Task: estimate the r²SCAN result for hexagonal Ba₃Fe₂Mn₃O₁₂ (P-62m).
Answer: maximum site-projected spin moment 3.590 μB

Q: What does PET-OMAD-S (machine-learned potential) give for tetragonal Ca₂O₆SiTi (P4/mmm) (67% unlike-species pairs, P4/mmm ordering)?
A: The V/N is 10.2 Å3/atom.
When Ca2O6SiTi (Fm-3m) is measured, the volume is 10.17 Å³/atom (diffraction).